Simulation summary

formula; symmetry; case; functional; result; experiment
PdPtSn2; P-3m1; -; DFT-r2SCAN; magnetic moment per atom 0.00 Bohr magnetons per atom; -
BeLaGe; P-6m2, hexagonal; -; DFT-r2SCAN; formation energy -0.69 eV atom⁻¹; -
Li5NbSi2O9·H2O; P1, triclinic; -; DFT-r2SCAN; volume per atom 9.4 Å³ per atom; -
Pt2Pd; P6_3/mmc, hexagonal; -; DFT-r2SCAN; "mass density 18.12 g/cm^3; energy relative to competing phases 26 meV/atom; cohesive energy of the solid 5.16 eV atom⁻¹; density of states at the Fermi level 1.78 per eV per atom"; -
As; Pm-3m; -; DFT-r2SCAN; formation energy 0.16 eV atom⁻¹; As (yellow): formation enthalpy 14.6 kJ/mol (relative to grey arsenic)
Cd2BaSb2; P-3m1, trigonal; -; r²SCAN+rVV10; "m*_DOS,e 0.43 m0; minimum directional electron effective mass 0.08 m0; heaviest principal electron mass 8.74 m0; vertical energy gap from the conduction band edge to the next band up 1.28 eV; hole density-of-states effective mass 0.58 m0; m_h* along the lightest direction 0.24 m0"; -
Al6BaGe2; P4/mmm, tetragonal; -; DFT-r2SCAN; formation energy -0.17 eV atom⁻¹; -
KSCl5; C2, monoclinic; -; DFT-r2SCAN; volume per atom 26.6 Å³ per atom; -
TiHgO3; C2/m, monoclinic; -; DFT-r2SCAN; volume per atom 13.8 Å³ per atom; -
GaAgPt2Ni3Te2; I4mm, tetragonal; -; DFT-r2SCAN; "mass density 10.42 g/cm^3; cohesive energy of the solid 4.18 eV atom⁻¹; density of states at the Fermi level 0.463 per eV per atom"; -
TiTl2O3; P-1, triclinic; -; r²SCAN+rVV10; formation energy -2.06 eV atom⁻¹; -
NbCa2O3N; Pca2_1, orthorhombic; -; DFT-r2SCAN; magnetic moment per atom 0.00 Bohr magnetons per atom; -
Cd4CsAs2I3; C2, monoclinic; -; r²SCAN+rVV10; "hole effective mass in the heaviest direction 2.18 m0; splitting between the top two valence bands at the VBM 0.00 eV; smallest splitting between the lowest and next conduction bands near the conduction band minimum 2.27 eV; minimum splitting between the top two valence bands near the VBM 0.00 eV; abs(E_c↑ − E_c↓) 0.00 eV; energy separation between the VBM and the opposite-spin valence band edge 0.00 eV"; -
K3NbO8; I-42m, tetragonal; -; r²SCAN, harmonic; "r2SCAN frequency of the lowest optical mode at Γ (negative values denote imaginary frequencies) 44 cm^-1; max. phonon frequency at q = 0 (r2SCAN, without NAC) 912 cm^-1; min. cell-doubling phonon freq. (r2SCAN, imaginary as negative) -7 cm^-1; maximum phonon frequency (r2SCAN) 912 cm^-1"; highest zone-centre phonon 840 cm⁻¹ (powder, room-temperature Raman)
ThBeO3; P2_1, monoclinic; -; r²SCAN+rVV10; volume per atom 12.4 Å³ per atom; -
Mg(SCN)2; P21/c; -; DFT-r2SCAN; "high-frequency relative permittivity 3.06; lowest Γ-point optical vibrational wavenumber 68 cm^-1; highest Γ-point phonon frequency including LO–TO splitting 2227 cm^-1"; -
VW2B4; Immm; -; DFT-r2SCAN; formation energy -0.52 eV atom⁻¹; -
Ga2ScN3; Cmc2_1, orthorhombic; -; DFT-HSE06; formation energy -0.93 eV atom⁻¹; -
Li2PdSi2; I41/amd; -; DFT-r2SCAN; "logarithmic average phonon frequency ω_log in r2SCAN 21.5 meV; clean-limit London penetration depth (r2SCAN) 41 nm; ξ_clean (r²SCAN) 813 nm; Fermi-surface variation of the superconducting energy gap Δ calculated with r2SCAN 47 %; twice the first moment of the Eliashberg function α²F(ω) in r2SCAN 348 meV²"; -
Sr4Zr3C10N20; P2_12_12, orthorhombic; window: 1800 2500; DFT-r2SCAN; "frequency of the strongest IR mode between 1800 and 2500 cm⁻¹ 2082 cm^-1; IR intensity of the strongest mode between 1800 and 2500 cm⁻¹ 20478 km/mol per formula unit; total IR intensity per unit volume between 1800 and 2500 cm⁻¹ 97.42 km/mol per Å³; intensity of the strongest IR band in the 1800–2500 cm⁻¹ region relative to the total IR intensity at all frequencies 26 %; maximum zone-center phonon frequency without the nonanalytic correction 2244 cm^-1"; -
B20 MnSi; P2_13, cubic; -; DFT-r2SCAN; "mass density 5.83 g/cm^3; energy relative to competing phases -19 meV/atom; cohesive energy of the solid 4.28 eV atom⁻¹; density of states at the Fermi level 0.25 per eV per atom"; density 5.9 g/cm³ (288 K)
PbCsH; R-3m, rhombohedral; -; HSE06 with spin-orbit coupling; "HSE06+SOC band gap 0.35 eV; topological gap (HSE06) 0.35 eV"; -
Cs2O; Fm-3m, cubic; -; DFT-r2SCAN; magnetic moment per atom 0.00 Bohr magnetons per atom; -
BaTeSe6; R-3, rhombohedral; -; r²SCAN+rVV10; "mass density 5.49 g/cm^3; cohesive energy of the solid 3.15 eV atom⁻¹; density of states at the Fermi level 0.039 per eV per atom"; -